W2Cr3Fe in Amm2, on the lattice of W2Cr3Mo by r²SCAN (remark: doubtful) => magnetic moment 0.52 μB/atom
In4AlNSb4 in R3m by GGA-PBEsol => lowest q = 0 optical phonon frequency ν_opt (minus sign if imaginary) -214.1 cm⁻¹
CuSnS3 in R-3, -1.5% uniaxial strain along [0001] by rVV10 => lowest q = 0 optical phonon frequency ν_opt (minus sign if imaginary) 54.68 cm⁻¹
ScTaAu8 in P4/m by LAK => density of states N(E) averaged over approximately E_F ± 0.4 eV 0.372 states/eV per atom
CsAcF4 in P4/mmm by GGA-PBEsol (remark: without LO-TO splitting) => highest phonon wavenumber at q = 0 (without LO–TO splitting) 349 cm⁻¹
IBr3 in P-1 by HSE06+D3 => calculated E_g^dir 2.342 eV
B3 beryllium sulfide, +0.75% biaxial strain in the (110) plane by WC => calculated E_g^dir 5.385 eV
Mg3ZnO4 in Cmmm, at 6 GPa by GGA-PBEsol => cell volume per atom 9.1 Å3/atom
Rb2BaThS4 in P2/m, on the lattice of Rb2BaThSe4 by r²SCAN => ε_s 18.3
silver aluminum sulfide in P3m1, -1% biaxial strain in the (10-10) plane by LDA => calculated E_g^dir 1.787 eV; vs observed: unstrained AgAlS2 (I-42d): band gap = 3.13 eV (single crystal, room-temperature gap)
Mo2GeSi3 in Amm2 by HSE (remark: doubtful: it includes the strain energy of another functional's geometry) => heat of formation -0.44 eV per atom
magnesium indium oxide in P21/m by r²SCAN => cell volume per atom 13.4 Å3/atom
InBPAs in P3m1 by r²SCAN (remark: without LO-TO splitting) => highest phonon wavenumber at q = 0 (without LO–TO splitting) 697 cm⁻¹
Zr2Ge in P4/nmm by GGA-PBEsol => density of states N(E) averaged over approximately E_F ± 0.4 eV 0.694 states/eV per atom
V2MoCo9 in P-3m1 by WC => density of states N(E) averaged over approximately E_F ± 0.4 eV 0.962 states/eV per atom
Li2YLuS4 in I-4m2 by SCAN => cell volume per atom 19.8 Å3/atom
HfV2C2 in R-3m by vdW-DF-cx => cell volume per atom 11.5 Å3/atom
NbMo2 in Cmmm by r²SCAN => density of states N(E) averaged over approximately E_F ± 0.2 eV 0.497 states/eV per atom, directionally averaged bare plasma frequency 7.707 eV, directionally averaged resistivity–mean free path product 7.451 10⁻¹⁶ Ω m²
TiTa2Cr in P4/mmm by N12-SX => density of states N(E) averaged over approximately E_F ± 0.2 eV 0.914 states/eV per atom, average v_F 4.939 10⁵ m/s
Ca2Si3O8 in C2/m by GGA-PBEsol => cell volume per atom 10.4 Å3/atom
CsNa2BN2 in I4/mmm by SCAN => calculated E_g^dir 3.072 eV
Cs2SeI4 in I4/mmm by HISS => lowest q = 0 optical phonon frequency ν_opt (minus sign if imaginary) 18.36 cm⁻¹
Ta4C3O in Pm-3m by LDA (remark: doubtful: it includes the strain energy of another functional's geometry) => mixing energy relative to TaC and TaO in the Fm-3m structure -46.81 meV/atom
Fe2SiGe in P4/mmm by r²SCAN => lowest q = 0 optical phonon frequency ν_opt (minus sign if imaginary) 197.8 cm⁻¹
GaAlSb2 in R3m, +2.4% biaxial strain in the (0001) plane by WC => cell volume per atom 29.8 Å3/atom
Cs2SiCl6 in Fm-3m by GGA-PBEsol => lowest q = 0 optical phonon frequency ν_opt (minus sign if imaginary) 52.49 cm⁻¹, isotropic average of the lattice thermal conductivity tensor at 300 K 0.640 W/m-K, κ_l,avg (300 K, no isotope scattering) 0.654 W/m-K, one-third of the trace of the high-frequency dielectric tensor 2.861, direction-averaged n(0) 1.692, double refraction (n_e − n_o) 0.000
Ba2CuO2F in R-3m by GGA-PBEsol (remark: doubtful) => harmonic average of the effective mass of holes over crystal directions 5.040 m_e
ScTlSnBr6 in P312, -0.75% uniaxial strain along [1-100] by r²SCAN => average transverse strain 0.357 %
TaVN2 in Pmma by HSE => density of states N(E) averaged over approximately E_F ± 0.2 eV 0.211 states/eV per atom
ZrTeSe4 in C2/m by r2SCAN+D3(BJ) => calculated bandgap 0.73 eV
tin diselenide in I4/mmm by r2SCAN+rVV10 (remark: doubtful) => density of states N(E) averaged over approximately E_F ± 0.2 eV 0.605 states/eV per atom
calcium peroxide in Cmcm by HSEsol => calculated E_g^dir 4.952 eV